{"formula": "Ta2WS2Se4", "sg": "P3m1", "xc": "r2SCAN+rVV10", "V/N [Å³ per atom]": 21}
{"formula": "Si₃Ge₄", "sg": "C2/m, monoclinic", "case": "pressure: 2 GPa", "xc": "Tersoff (force field)", "V/N [Å³ per atom]": 21}
{"formula": "SnPb₄Se₅", "sg": "R3̄m, rhombohedral", "xc": "PET-MAD-S 1.6 (machine-learned potential)", "V/N [Å³ per atom]": 29}
{"formula": "B2 PdCu", "sg": "Pm-3m", "xc": "DFT-LDA", "V/N [Å³ per atom]": 12, "experiment": "volume 13.34 Å³/atom (diffraction)"}
{"formula": "PdNb₈", "sg": "Fmmm, orthorhombic", "xc": "r2SCAN meta-GGA", "V/N [Å³ per atom]": 18}
{"formula": "NiTi₃S₆", "sg": "R3̄, rhombohedral", "case": "(0001) in-plane biaxial strain of +0.8%", "xc": "AM05", "V/N [Å³ per atom]": 16, "experiment": "unstrained NiTi3S6 (R-3): volume 16.95 Å³/atom (diffraction)"}
{"formula": "CdHg4Se2Te3", "sg": "C2/m", "xc": "r2SCAN meta-GGA", "V/N [Å³ per atom]": 27}
{"formula": "C₄Cl₃CoO₄Si", "sg": "R3, rhombohedral", "xc": "rVV10", "V/N [Å³ per atom]": 19}